Calculated properties

## SnGe3 (P63mc), -1% biaxial strain in the (0001) plane
r2SCAN results
calculated band gap: 0.00 eV

## Ga2S3 (R-3c), in the unit cell of In2S3
HSEsol results
calculated band gap: 0.00 eV
measured: unstrained Ga2S3 (α, monoclinic, Cc): optical gap = 3.44 eV

## cubic BaTiO3 (Pm-3m), +3% biaxial strain in the (110) plane, other dimensions held
r2SCAN results
calculated band gap: 2.00 eV
measured: unstrained BaTiO3 (Pm-3m): band gap = 3.41 eV (thermal gap from high-temperature equilibrium conductivity (above 600 C), conductivity minimum vs PO2)

## delafossite AgInO2
HSE06 results
calculated band gap: 1.62 eV
measured: band gap = 2.05 eV (3-layer polytype, powder, diffuse reflectance)

## ScSb3Se3Te3 (Cm), at 3 GPa
LDA results
calculated band gap: 0.29 eV

## NaLaTi2O6 (Cmmm)
HSEsol results
calculated band gap: 2.98 eV

## SnO2 (Fd-3m)
HSE06 results
calculated band gap: 3.67 eV
measured: SnO2 (rutile, P42/mnm): band gap = 3.7 eV (0 K)

## Sr2CrMoO8 (I-4m2)
r2SCAN results
remark: doubtful
calculated band gap: 2.98 eV

## MgZn4CdO6 (P3m1), biaxially strained by +0.8% in the (0001) plane
HSE06@PBE results
calculated band gap: 1.90 eV

## WMo3Se3Te5 (Pm), +3% equibiaxial strain in (001), other strain components zero
r2SCAN results
calculated band gap: 0.00 eV

## ZrGe3O8 (C222)
GLLB-SC results
calculated band gap: 4.32 eV

## Mg3Cd4HgSe8 (Pm)
WC results
calculated band gap: 0.78 eV

## Nb3Ta3PtAl (R3), on the lattice of Nb3Mo3PtAl
SCAN results
calculated band gap: 0.00 eV

## Mg2Ni3P (R-3m), +1.5% uniaxial strain along [0001]
PBEsol results
calculated band gap: 0.00 eV

## ordered Hf0.5Zr0.5O2 (I41/a)
HSE06@PBE results
calculated band gap: 6.32 eV

## CuAu-ordered AlGaAs2 (P-4m2), -1% uniaxial strain along [100]
HSE06 results
calculated band gap: 1.86 eV

## ordered Hf0.5Zr0.5Cl4 (P2), biaxially strained by +1% in the (001) plane
PBE0@PBE results
calculated band gap: 6.00 eV

## zinc-blende InP, +2% equibiaxial strain in (001), other strain components zero
HSE06 results
calculated band gap: 1.02 eV
measured: unstrained InP (sphalerite, F-43m): band gap = 1.35 eV (at Γ)

## fluorite-type MgH2
PBEsol results
calculated band gap: 0.00 eV

## ordered InP0.6As0.4 (Cm)
HSE06 results
calculated band gap: 0.92 eV
measured: InP0.6As0.4 (alloy, F-43m): band gap = 0.93 eV (film, 4 K, photoluminescence)

## TaS2, 2D sheet, under an in-plane biaxial strain of +4%
WC results
calculated band gap: 0.00 eV

## YTaO4 (P-4m2)
HSE06@PBE results
calculated band gap: 4.37 eV
measured: YTaO4 (phase not stated): optical gap = 5.1 eV (undoped, absorption and luminescence spectra)

## Ge4SSe2Te (Pm), +3% uniaxial strain along [001]
HSE06 results
calculated band gap: 0.94 eV

## HfC (P63mc), started as P63mc (form 2)
HSE06@PBE results
calculated band gap: 1.33 eV